Calculated properties

hexagonal neodymium phosphate, calculated at 300 K
functional: r2SCAN meta-GGA
lattice thermal conductivity: 4.6 W/(m K)
isotopically pure lattice thermal conductivity: 4.7 W/(m K)
lattice thermal conductivity in 100 nm grains: 3.3 W/(m K)
lattice thermal diffusivity: 2.6 mm²/s
isochoric heat capacity: 1.80 MJ/(m³ K)
heat capacity weighted anharmonic linewidth percent of frequency: 1.6
measured: NdPO4 (P21/c): thermal conductivity = 4.4 W/(m K) (polycrystal, 323 K)

ErBi2O4Cl (space group P4/mmm, #123), calculated at 300 K
functional: r2SCAN meta-GGA
lattice thermal conductivity (a): 9.1 W/(m K)
lattice thermal conductivity (b): 9.1 W/(m K)
lattice thermal conductivity (c): 1.1 W/(m K)

CuCd2(PO4)2 (space group P-1, #2), calculated at 600 K
functional: r2SCAN meta-GGA
lattice thermal conductivity (a): 2.1 W/(m K)
lattice thermal conductivity (b): 2.0 W/(m K)
lattice thermal conductivity (c): 1.9 W/(m K)

uranium oxytribromide (space group P42/mnm, #136), calculated at 300 K
functional: r2SCAN+rVV10
lattice thermal conductivity: 1.9 W/(m K)
isotopically pure lattice thermal conductivity: 1.9 W/(m K)
lattice thermal conductivity in 100 nm grains: 1.7 W/(m K)
lattice thermal diffusivity: 1.4 mm²/s
isochoric heat capacity: 1.31 MJ/(m³ K)
heat capacity weighted anharmonic linewidth percent of frequency: 3.8

La3BeInS7 (space group P63, #173), calculated at 300 K
functional: r2SCAN meta-GGA
lattice thermal conductivity (a): 1.5 W/(m K)
lattice thermal conductivity (b): 1.5 W/(m K)
lattice thermal conductivity (c): 2.5 W/(m K)

hexagonal gallium(III) sulfide, calculated at 300 K
functional: r2SCAN meta-GGA
lattice thermal conductivity: 6.4 W/(m K)
isotopically pure lattice thermal conductivity: 6.5 W/(m K)
lattice thermal conductivity in 100 nm grains: 3.0 W/(m K)
lattice thermal diffusivity: 3.8 mm²/s
isochoric heat capacity: 1.67 MJ/(m³ K)
heat capacity weighted anharmonic linewidth percent of frequency: 1.0

SrMnIrO6 (space group P312, #149), calculated at 300 K
functional: r2SCAN+U
lattice thermal conductivity: 7.1 W/(m K)
isotopically pure lattice thermal conductivity: 7.1 W/(m K)
lattice thermal conductivity in 100 nm grains: 4.8 W/(m K)
lattice thermal diffusivity: 3.1 mm²/s
isochoric heat capacity: 2.32 MJ/(m³ K)
heat capacity weighted anharmonic linewidth percent of frequency: 1.0

BiS2 (space group C2/m), at 300 K
functional: r2SCAN+rVV10
lattice thermal conductivity (a): 1.7 W/(m K)
lattice thermal conductivity (b): 2.5 W/(m K)
lattice thermal conductivity (c): 1.1 W/(m K)

Ba2La4CuPtO10 (space group Cmmm), at 600 K
functional: r2SCAN meta-GGA
lattice thermal conductivity: 1.6 W/(m K)
isotopically pure lattice thermal conductivity: 1.6 W/(m K)
lattice thermal conductivity in 100 nm grains: 1.5 W/(m K)
lattice thermal diffusivity: 0.62 mm²/s
isochoric heat capacity: 2.56 MJ/(m³ K)
heat capacity weighted anharmonic linewidth percent of frequency: 7.4

Mg2ZnN2 (space group I4/mmm, #139), calculated at 600 K
functional: r2SCAN meta-GGA
lattice thermal conductivity: 8.3 W/(m K)
isotopically pure lattice thermal conductivity: 8.6 W/(m K)
lattice thermal conductivity in 100 nm grains: 6.1 W/(m K)
lattice thermal diffusivity: 2.6 mm²/s
isochoric heat capacity: 3.25 MJ/(m³ K)
heat capacity weighted anharmonic linewidth percent of frequency: 3.5

CeMnAsO (space group P4/nmm), at 600 K
functional: r2SCAN meta-GGA
lattice thermal conductivity: 3.9 W/(m K)
isotopically pure lattice thermal conductivity: 3.9 W/(m K)
lattice thermal conductivity in 100 nm grains: 2.9 W/(m K)
lattice thermal diffusivity: 1.8 mm²/s
isochoric heat capacity: 2.18 MJ/(m³ K)
heat capacity weighted anharmonic linewidth percent of frequency: 3.4

MgFeRhO4 (space group P4122), at 600 K
functional: r2SCAN+U
lattice thermal conductivity: 14 W/(m K)
isotopically pure lattice thermal conductivity: 14 W/(m K)
lattice thermal conductivity in 100 nm grains: 7.6 W/(m K)
lattice thermal diffusivity: 4.0 mm²/s
isochoric heat capacity: 3.57 MJ/(m³ K)
heat capacity weighted anharmonic linewidth percent of frequency: 1.3

AcHICl (space group R3m), at 600 K
functional: r2SCAN+rVV10
lattice thermal conductivity: 1.9 W/(m K)
isotopically pure lattice thermal conductivity: 1.9 W/(m K)
lattice thermal conductivity in 100 nm grains: 1.4 W/(m K)
lattice thermal diffusivity: 1.5 mm²/s
isochoric heat capacity: 1.33 MJ/(m³ K)
heat capacity weighted anharmonic linewidth percent of frequency: 5.2

alpha-copper(II) iodate, calculated at 300 K
functional: r2SCAN meta-GGA
lattice thermal conductivity (a): 1.8 W/(m K)
lattice thermal conductivity (b): 1.2 W/(m K)
lattice thermal conductivity (c): 1.7 W/(m K)

AgBiO2 (space group P21/m, #11), calculated at 300 K
functional: r2SCAN+rVV10
lattice thermal conductivity: 3.6 W/(m K)
isotopically pure lattice thermal conductivity: 3.6 W/(m K)
lattice thermal conductivity in 100 nm grains: 2.7 W/(m K)
lattice thermal diffusivity: 1.7 mm²/s
isochoric heat capacity: 2.13 MJ/(m³ K)
heat capacity weighted anharmonic linewidth percent of frequency: 3.1

Gd4Al4O11 (space group Pm, #6), calculated at 300 K
functional: r2SCAN meta-GGA
lattice thermal conductivity (a): 8.1 W/(m K)
lattice thermal conductivity (b): 7.0 W/(m K)
lattice thermal conductivity (c): 6.6 W/(m K)

GeSi2As4 (space group I-42m, #121), calculated at 600 K
functional: r2SCAN meta-GGA
lattice thermal conductivity (a): 7.4 W/(m K)
lattice thermal conductivity (b): 7.4 W/(m K)
lattice thermal conductivity (c): 6.6 W/(m K)

CuMg4O5 (space group C2/m), at 600 K
functional: r2SCAN meta-GGA
lattice thermal conductivity: 8.0 W/(m K)
isotopically pure lattice thermal conductivity: 8.0 W/(m K)
lattice thermal conductivity in 100 nm grains: 5.3 W/(m K)
lattice thermal diffusivity: 1.9 mm²/s
isochoric heat capacity: 4.10 MJ/(m³ K)
heat capacity weighted anharmonic linewidth percent of frequency: 3.5

orthorhombic-I hafnium oxide (space group Pbca, #61), calculated at 300 K
functional: r2SCAN meta-GGA
lattice thermal conductivity (a): 16 W/(m K)
lattice thermal conductivity (b): 13 W/(m K)
lattice thermal conductivity (c): 15 W/(m K)
measured: HfO2 (phase not stated): thermal conductivity = 1.1 W/(m K) (298 K), thermal conductivity = 1.7 W/(m K)

1T-hafnium ditelluride (space group P-3m1, #164), calculated at 300 K
functional: r2SCAN+rVV10
lattice thermal conductivity: 5.5 W/(m K)
isotopically pure lattice thermal conductivity: 5.5 W/(m K)
lattice thermal conductivity in 100 nm grains: 3.4 W/(m K)
lattice thermal diffusivity: 4.2 mm²/s
isochoric heat capacity: 1.31 MJ/(m³ K)
heat capacity weighted anharmonic linewidth percent of frequency: 1.7

manganotantalite (manganese tantalate), calculated at 300 K
functional: r2SCAN+U
lattice thermal conductivity (a): 4.2 W/(m K)
lattice thermal conductivity (b): 4.8 W/(m K)
lattice thermal conductivity (c): 7.6 W/(m K)

MgCo2V2O8 (space group C2/m), at 300 K
functional: r2SCAN+U
lattice thermal conductivity (a): 7.4 W/(m K)
lattice thermal conductivity (b): 6.6 W/(m K)
lattice thermal conductivity (c): 7.9 W/(m K)

CuCrTeO6 (space group P42nm, #102), calculated at 300 K
functional: r2SCAN meta-GGA
lattice thermal conductivity: 13 W/(m K)
isotopically pure lattice thermal conductivity: 13 W/(m K)
lattice thermal conductivity in 100 nm grains: 8.4 W/(m K)
lattice thermal diffusivity: 4.2 mm²/s
isochoric heat capacity: 2.98 MJ/(m³ K)
heat capacity weighted anharmonic linewidth percent of frequency: 1.3

lithium cobalt silicate (space group Pna21, #33), calculated at 600 K
functional: r2SCAN+U
lattice thermal conductivity: 5.1 W/(m K)
isotopically pure lattice thermal conductivity: 5.2 W/(m K)
lattice thermal conductivity in 100 nm grains: 3.7 W/(m K)
lattice thermal diffusivity: 1.4 mm²/s
isochoric heat capacity: 3.60 MJ/(m³ K)
heat capacity weighted anharmonic linewidth percent of frequency: 3.3